Computed values

According to PET-OMat-S (machine-learned potential), a neutral As vacancy defect (site 1 of 2) in LiAs (space group No. 14) (32-atom cell, Li-rich) has an energy of formation of -0.13 eV.
At the MACE-MPA-0 (machine-learned potential) level, YCo2Ni2Sn6 (space group Fmm2) shows a bulk modulus of 92 GPa.
At the r2SCAN meta-GGA level, Sb substituting for Sn in ZrSnSe4 (space group No. 82) (1 in 5) shows a lattice parameter a of 6.019 Å, a lattice parameter c of 10.97 Å, a mean dopant–neighbour distance over the 4 closest atoms of 2.612 Å and a relative change in volume per atom of 0.513 %.
According to HSE06 hybrid DFT, the (100) surface of BaCuSeF (space group P4/nmm) (4.2 Å film) has a specific surface energy of 0.48 J/m².
At the DFT (PBEsol) level, SrPbSe2 (space group No. 123) shows a bulk modulus of 50 GPa.
At the DFT (PBEsol) level, Ca6SnSiO2 (space group Pmma) shows a formation energy from the elements of -1.61 eV/atom.
According to HSE06 hybrid DFT, Hf substituting for Nb (site 2 of 5) in Nb5CrCN5 (space group No. 6) (1 in 10) (remark: not the ground state; doubtful: it includes the strain energy of another functional's geometry) has a substitution energy of -1.04 eV.
According to DFT (PBEsol), Sc substituting for Y (6-fold site) in Y3CuO6 (space group P-1) (1 in 9) has a lattice parameter a of 3.496 Å, a b lattice parameter of 5.331 Å, a lattice parameter c of 6.827 Å, a mean dopant–neighbour distance over the 6 closest atoms of 2.131 Å and a relative change in volume per atom of -1.527 %.
According to HSE06 hybrid DFT, a neutral Te vacancy (site 2 of 3) in Mg2Cd3HgTe6 (space group P-4m2) (24-atom cell) has a theoretical widest DOS gap near the Fermi level EF of 1.505 eV and a theoretical highest occupied to lowest unoccupied eigenvalue gap of 1.505 eV.
According to HSE06 hybrid DFT, a neutral Bi vacancy defect in TiBiSe2 (space group No. 187) (36-atom cell) (remark: doubtful) has a cell spin magnetic moment of 8.665 Bohr magnetons.
At the SevenNet-l3i5 (machine-learned potential) level, Y5NiAu4 (space group No. 123) shows an elastic modulus C11 of 105.3 GPa, an elastic modulus C12 of 69.93 GPa, an elastic modulus C13 of 71.47 GPa, an elastic modulus C33 of 108.9 GPa and an elastic modulus C44 of -53.06 GPa.
According to DFT (PBEsol), a (110)-oriented surface of Pt4NiAg (space group No. 123) (3.9 Å film) has a density of states N(E) averaged over approximately EF ± 0.2 eV of 1.560 states/eV per atom, a spin polarisation in the vicinity of the Fermi level of -16.80 % and a maximum local spin moment of 0.716 Bohr magnetons.
At the HSE06 hybrid DFT level, Ga substituting for Sn in Zr6AuSn (space group Pm-3) (1 in 4) shows a substitution energy of 0.37 eV.
At the vdW-DF2 level, FeAsO4 (space group No. 2) shows a maximum local spin moment of 3.889 Bohr magnetons. In the lab, FeAsO4 (P21/c) shows an ordered moment of 4.01 μB (for Fe, 4.2 K, time-of-flight neutron powder diffraction).
According to HSE06 hybrid DFT, the (010) surface of FrLi2As (space group Pmmn) (14.1 Å film) has a mean nearest-neighbour distance of 2.801 Å, a vertical distance between the film's topmost and bottommost nuclei of 12.89 Å and a minimum interatomic distance of 2.511 Å.
At the HSE06 hybrid DFT level, B6P5As (space group Cm) shows a theoretical widest DOS gap near the Fermi level EF of 1.901 eV and a theoretical highest occupied to lowest unoccupied eigenvalue gap of 1.901 eV.
At the DFT-LDA level, Hf4ZnN2S (space group No. 187) shows a density of states N(E) averaged over approximately EF ± 0.4 eV of 0.313 states/eV per atom.
At the DFT (PBEsol) level, a neutral Ir vacancy defect (14-fold site) in V3Ir4Al8 (space group No. 221) (30-atom cell) shows a density of states N(E) averaged over approximately EF ± 0.4 eV of 0.569 states/eV per atom, a spin polarisation in the vicinity of the Fermi level of 29.67 %, a cell spin magnetic moment of 3.292 Bohr magnetons and a maximum local spin moment of 0.540 Bohr magnetons.
At the HSE06 hybrid DFT level, GaAl2N3 (space group No. 12) shows a lattice parameter a of 12.61 Å, a b lattice parameter of 2.894 Å and a lattice parameter c of 5.794 Å.
At the r²SCAN+SOC level, Zr2GaB (space group No. 166) shows a density of states N(E) averaged over approximately EF ± 0.4 eV of 0.496 states/eV per atom.
At the DFT (PBEsol) level, a (100)-oriented surface of TbNi2P2 (space group No. 139) (7.7 Å film) shows a spin polarisation in the vicinity of the Fermi level of -73.16 % and a maximum local spin moment of 5.888 Bohr magnetons.
At the r2SCAN meta-GGA level, the (100) surface of Ta4W (space group I4/m) (10.9 Å film) shows a mean nearest-neighbour distance of 2.733 Å, a vertical distance between the film's topmost and bottommost nuclei of 9.821 Å and a minimum interatomic distance of 2.684 Å.
At the HSE06+D3(BJ) level, a freestanding sheet of LaAuSTe (space group No. 166) (1 layer) (remark: doubtful) shows an E_vac − E_CBM of 4.80 eV.
According to r2SCAN meta-GGA, Cs2PtF4Cl2 (space group I4/mmm) has a harmonic mean of the directional hole effective masses of 2.467 mₑ.
At the LAK level, Zr6Al2P (space group No. 189) shows a theoretical band gap of 0.00 eV.
According to r2SCAN meta-GGA, B3P2As (space group No. 25) has a lattice parameter a of 3.263 Å, a b lattice parameter of 9.796 Å and a lattice parameter c of 4.616 Å.
At the rev-vdW-DF2 level, the (100) surface of Pd4Au3Sn (space group I4/mmm) (6.3 Å film) shows a vacuum work function of 5.19 eV.
At the r2SCAN meta-GGA level, a (110)-oriented surface of Ti2Nb2CN3 (space group No. 99) (10.8 Å film) shows a density of states N(E) averaged over approximately EF ± 0.2 eV of 0.394 states/eV per atom.
According to LDA (VWN), a (110)-oriented surface of TaWCr2 (space group No. 225) (8.6 Å film) (remark: doubtful: it includes the strain energy of another functional's geometry) has a specific surface energy of 3.42 J/m².
According to MACE-MPA-0 (machine-learned potential), a neutral S-on-C antisite (next to 3 Hf and 3 Zr) in Hf3ZrC2S2 (space group P3m1) (32-atom cell, from the pure elements) has an energy of formation of 0.34 eV.
According to DFT (PBEsol), a neutral Pt vacancy (site 1 of 4) in TiPt9Pd2 (space group P4/mmm) (24-atom cell, from the pure elements) has an energy of formation of 1.82 eV.
According to r²SCAN+rVV10, Re substituting for Se (site 2 of 2) in γ-GaSe (space group No. 160) (1 in 14) has a lattice parameter a of 3.757 Å, a lattice parameter c of 22.83 Å, a mean dopant–neighbour distance over the 3 closest atoms of 2.568 Å and a relative change in volume per atom of -5.189 %.